DFT results

At the r2SCAN+rVV10 level, Eu2SiO3S [C2/m] shows an average volume per atom of 16 A^3/atom. At the DFT-r2SCAN level, WReRh [Ama2, no. 40] shows an average volume per atom of 15 A^3/atom. According to DFT-HSE06, Lu<sub>2</sub>ZnZrO<sub>6</sub> [Cmc2<sub>1</sub>, no. 36] has an average volume per atom of 12 A^3/atom. At the DFT-r2SCAN level, MnOs [Pm-3m] (no spin) shows an average volume per atom of 12 A^3/atom. At the r2SCAN+U level, RbMnPO<sub>4</sub> [Pna2<sub>1</sub>, no. 33] shows an average volume per atom of 16 A^3/atom. At the DFT-r2SCAN level, half-Heusler ZrPdPb [F-43m, no. 216] shows an average volume per atom of 22 A^3/atom. At the r2SCAN+U level, Li3YMo2O6 [C2/m] shows an average volume per atom of 11 A^3/atom. At the DFT-r2SCAN level, SrCuScS<sub>3</sub> [Cmcm, no. 63] shows an average volume per atom of 20 A^3/atom. At the HSE06+D3 level, PbLu<sub>2</sub>Se<sub>4</sub> [Cmc2<sub>1</sub>, no. 36] shows an average volume per atom of 26 A^3/atom. At the r2SCAN+U level, Ca<sub>2</sub>CoFeO<sub>6</sub> [P2<sub>1</sub>/c, no. 14] shows an average volume per atom of 11 A^3/atom. At the r2SCAN+rVV10 level, NaLuTe<sub>2</sub> [P-3m1, no. 164] shows an average volume per atom of 30 A^3/atom. According to DFT-HSE06, BaAgSb [P6<sub>3</sub>/mmc, no. 194] has an average volume per atom of 32 A^3/atom. As measured, it has a volume of 30.99 Å³/atom (diffraction).